DFT results

We ran PBEsol on Sc2CuInO5 (scandium copper indium oxide) [No. 156] (pressurized to 9 GPa) and found that its V/N is 11 Å^3/atom.
When Ba2Nb3O8 (barium niobium oxide) [No. 12] is calculated with r2SCAN, the V/N is 16 Å^3/atom.
When rhombohedral perovskite LaCuO3 (ε_biax = +1% in the (0001) plane) is calculated with SevenNet-0 (machine-learned potential), the V/N is 12 Å^3/atom. Experimentally, unstrained LaCuO3 (R-3c) has a volume of 11.54 Å³/atom (diffraction).
We ran HSE06 on RbSrCl3 (rubidium strontium chloride) [No. 127] and found that its V/N is 35 Å^3/atom.
When intermetallic PtPd2Cu9 [No. 139] (ordered I4/mmm structure with 56% unlike-atom pairs) is calculated with MACE-MPA-0 (machine-learned potential), the V/N is 13 Å^3/atom.
When Ba2ZnS3 [Pnma] is calculated with r2SCAN, the V/N is 27 Å^3/atom. In experiments on it, the volume is 26.74 Å³/atom (diffraction).
When Na5CuN2 (sodium copper nitride) [No. 139] (uniaxial strain ε = +1% along [001]) is calculated with MACE-MPA-0 (machine-learned potential), the V/N is 24 Å^3/atom.
We ran PET-OMat-S (machine-learned potential) on SrSi6 (strontium silicide) [No. 123] (remark: doubtful: it relaxed to a cell whose proportions differ from the given one's by over 8%) and found that its V/N is 19 Å^3/atom.
When CaIrCoSi2 (calcium iridium cobalt silicide) [No. 22] (ordered I-4m2 structure) is calculated with r2SCAN, the V/N is 16 Å^3/atom.
When intermetallic ScNi2Pt2Au [No. 44] (ε_biax = +1.6% in the (001) plane) is calculated with PBEsol, the V/N is 15 Å^3/atom.
When intermetallic PdNiAu6 [No. 139] is calculated with EAM (force field), the V/N is 16 Å^3/atom.
When F8 I1 O2 Sb1 [No. 14] (pressurized to 6 GPa) is calculated with r2SCAN+D3(BJ), the V/N is 11 Å^3/atom. When F8 I1 O2 Sb1 (P21/c) at ambient pressure is measured, the volume is 14.60 Å³/atom (diffraction).